First-principles data

Co2Fe3 (C2/m) by MACE-MPA-0 (machine-learned potential) (remark: without LO-TO splitting) => highest zone-center phonon 279 cm-1
zirconium orthogermanate (P-4m2, No. 115) by SevenNet-0 (machine-learned potential) (remark: without LO-TO splitting) => highest zone-center phonon 674 cm-1 [experiment: ZrGeO4 (I41/a): highest zone-centre phonon 802 cm⁻¹ (powder, Raman spectroscopy)]
CaAgAs (P-62m, No. 189), -0.8% biaxial strain in the (0001) plane by PBE+D3(BJ) (remark: without LO-TO splitting) => highest zone-center phonon 248 cm-1
ScSb3Se3Te3 (R3m, No. 160) by PET-OMat-S+D3(BJ) (machine-learned potential) (remark: without LO-TO splitting) => highest zone-center phonon 255 cm-1
PtInAl (F-43m, No. 216), +3.6% biaxial strain in the (001) plane, other dimensions held by DFT-LDA (remark: without LO-TO splitting) => highest zone-center phonon 210 cm-1
ZrVN2 (P4/mmm) by DFT (PBEsol) (remark: without LO-TO splitting) => highest zone-center phonon 585 cm-1
InGaAsSb (P3m1, No. 156) by PET-OMat-S (machine-learned potential) (remark: without LO-TO splitting) => highest zone-center phonon 225 cm-1
Ge3Sn (C2/m, No. 12) by r2SCAN meta-GGA (remark: without LO-TO splitting) => highest zone-center phonon 274 cm-1
LiScS2 (R-3m, No. 166), -1% biaxial strain in the (0001) plane by PET-OMAD-S+D3(BJ) (machine-learned potential) (remark: without LO-TO splitting) => highest zone-center phonon 385 cm-1
beta-nickel monoaluminide, -1.6% biaxial strain in the (110) plane by EAM (force field) (remark: without LO-TO splitting) => highest zone-center phonon 353 cm-1
ferroelectric orthorhombic hafnium(IV) oxide, -1.6% uniaxial strain along [010] by DFT (PBEsol) (remark: without LO-TO splitting) => highest zone-center phonon 749 cm-1 [experiment: unstrained HfO2 (monoclinic, P21/c): highest zone-centre phonon 774 cm⁻¹ (highest Raman-active mode, Raman spectroscopy)]
Na3CaLaSe4 (P-43m, No. 215) by SevenNet-l3i5 (machine-learned potential) (remark: without LO-TO splitting) => highest zone-center phonon 233 cm-1
RbN2 (I4/mmm, No. 139), +0.75% biaxial strain in the (100) plane by DFT-LDA (remark: without LO-TO splitting) => highest zone-center phonon 1947 cm-1
HfSn3O8 (C222, No. 21), on the lattice of HfTi3O8 by DFT (PBEsol) (remark: without LO-TO splitting) => highest zone-center phonon 950 cm-1
Pb3S2Se (P31m, No. 157) by PET-OMat-S (machine-learned potential) (remark: without LO-TO splitting) => highest zone-center phonon 200 cm-1
NaScTe2 (I4/mcm) by DFT (PBEsol) (remark: without LO-TO splitting) => highest zone-center phonon 259 cm-1